First-principles data

Calculations on AuCuFe2Sb2 (P-4m2) with MACE-MPA-0 (machine-learned potential) yield an elastic constant C11 of 87.87 GPa, an elastic constant C12 of 106.3 GPa, an elastic constant C13 of 70.72 GPa, an elastic constant C33 of 154.7 GPa and an elastic constant C44 of 31.03 GPa. Calculations on Pd3Ni3GeSi2 (P-6) (-2% biaxial strain in the (0001) plane) with PBEsol yield a volume of 12 Å³ per atom. With PBE, we obtain for Mn2SbPb (P-6m2) (-1% biaxial strain in the (0001) plane) a lattice constant a of 4.094 Å, a lattice constant c of 5.802 Å, a density of 8.652 g/cm³, a mean distance to the nearest neighbour of 2.763 Å, a shortest distance from Pb to its first shell of neighbours of 2.795 Å and a longest distance from Pb to its first shell of neighbours of 2.795 Å. Calculations on IrCoGe₂ (No. 4) with PBEsol yield a volume of 13 Å³ per atom. With LDA (VWN), we obtain for YVO₂Se₂ (No. 115) (at a pressure of 6 GPa) a density of states within about 0.2 eV of the Fermi level of 0.546 states/eV per atom. Calculations on CaCu₂O₄ (No. 88) with PBEsol yield a computed band gap of 0.6 eV. Calculations on Hf3VCN3 (Amm2) (spins alternating (001) planes) with PBE yield a magnetic moment of 0.0 μB per atom. Calculations on LiFeHfO4 (I-4m2) with PBE0 yield a computed band gap of 4.8 eV. Calculations on ZrTiS₂Se₂ (No. 156) (under biaxial strain of -3% in the (0001) plane) with MACE-MPA-0+D3(BJ) (machine-learned potential) (remark: without LO-TO splitting) yield a highest zone-center phonon of 340 cm⁻¹. With PBE, we obtain for Ti₆V₁₃Ga₇ (No. 166) a formation energy of -0.1 eV per atom. With PBE, we obtain for ordered Sc₀.₅In₀.₅N (No. 123) (-1.5% strain applied along the [001] axis) a volume of 12 Å³ per atom. Calculations on Ti₃Ge₂Si (No. 194) with PET-OMAD-S (machine-learned potential) yield a volume of 17 Å³ per atom. Calculations on Ru₂PtAgAl₄ (No. 166) with SevenNet-0 (machine-learned potential) (remark: without LO-TO splitting) yield a highest zone-center phonon of 281 cm⁻¹. With LDA, we obtain for Zr₃Ag₄Ge₂ (No. 189) (under biaxial strain of -2% in the (0001) plane) a density of states within about 0.2 eV of the Fermi level of 0.357 states/eV per atom, an energy relative to the unstrained cell of 5.540 meV/atom and a mean in-plane stress, positive in tension of -2.973 GPa. With LDA, we obtain for Au (gold) (No. 139) a lattice constant a of 3.434 Å, a lattice constant c of 2.852 Å, a density of 19.45 g/cm³ and a mean distance to the nearest neighbour of 2.816 Å. In the lab, Au (Fm-3m) shows a density of 19.32 g/cm³ (cast). With PBEsol, we obtain for HInO₂ (No. 31) (uniaxial strain ∥ [001]: +3%, transverse dimensions constant) a computed band gap of 1.8 eV. Measurements on HInO2 (Pmn21) find an optical gap of 3.7 eV (at an unstated temperature, by diffuse reflectance, on a powder). Calculations on KZnP (No. 194) (under biaxial strain of +1% in the (0001) plane) with revPBE yield a lowest optical phonon at the zone centre (negative if imaginary) of 49.71 cm⁻¹. Calculations on GeF₂ (germanium(II) fluoride) (No. 62) with HSE06@PBE yield a computed band gap of 5.1 eV. Calculations on HfZr₂TiO₈ (No. 21) with r2SCAN (remark: doubtful: it includes the strain energy of another functional's geometry) yield a formation energy of -3.7 eV per atom. With PBE, we obtain for TiBi2S6 (Fdd2) (-0.75% biaxial strain in the (001) plane) an energy relative to the unstrained cell of 0.180 meV/atom and a mean in-plane stress, positive in tension of -0.111 GPa. With PET-OMat-S (machine-learned potential), we obtain for RuNiSi₄ (No. 166) (remark: without LO-TO splitting) a highest zone-center phonon of 344 cm⁻¹. With PBE, we obtain for Hf₂VCN₂ (No. 156) a volume of 11 Å³ per atom. With GFN1-xTB (tight binding), we obtain for Ga3AlAs4 (P3m1) (-1.5% uniaxial strain along [0001]) a volume of 23 Å³ per atom. Calculations on Ba₂BiTaO₆ (No. 148) (under biaxial strain of +2% in the (0001) plane) with PBEsol (remark: doubtful) yield a hole mass (harmonic mean over directions) of 0.435 m_e. Calculations on HfGeO4 (P-4m2) with PBE (remark: doubtful) yield a hole mass (harmonic mean over directions) of 1.696 m_e. Calculations on Ni₆BC₂ (No. 189) with MACE-MPA-0 (machine-learned potential) yield a volume of 9 Å³ per atom. Calculations on LaPd₅ (No. 191) with PBEsol yield a density of states within about 0.2 eV of the Fermi level of 0.831 states/eV per atom. With r2SCAN, we obtain for HfSn₂GeO₈ (No. 47) (under biaxial strain of -1.6% in the (100) plane) a volume of 11 Å³ per atom. With PBE, we obtain for alpha-cristobalite germanium oxide (No. 92) (under biaxial strain of -1% in the (001) plane) an energy relative to the unstrained cell of 0.601 meV/atom and a mean in-plane stress, positive in tension of -0.432 GPa. With PBE, we obtain for H₄CoO₂BrCl (No. 8) a magnetic moment of 0.3 μB per atom. Calculations on Sn₇Si₅ (No. 156) (-1.2% strain applied along the [11-20] axis) with PBEsol yield a computed band gap of 0.0 eV. With PBE, we obtain for MnFeAs₂O₆ (No. 8) (under biaxial strain of +1% in the (001) plane) a density of states within about 0.2 eV of the Fermi level of 0.304 states/eV per atom, a spin polarisation near the Fermi level of -52.82 %, a largest spin moment on one atom of 3.864 μB, an energy relative to the unstrained cell of 0.523 meV/atom and a mean in-plane stress, positive in tension of 0.593 GPa.